r2SCAN meta-GGA run on tetragonal LaRu4B4 [P4_2/nmc, No. 137] finished: cell volume per atom = 12 Å³ per atom [measured: LaRu4B4 (P42/n): volume = 12.68 Å³/atom (diffraction)]
r2SCAN meta-GGA run on MnP [P63/mmc] finished: ΔEf = -0.6 eV per atom [measured: MnP (CoP type): formation enthalpy = -23 kcal/mol (298 K)]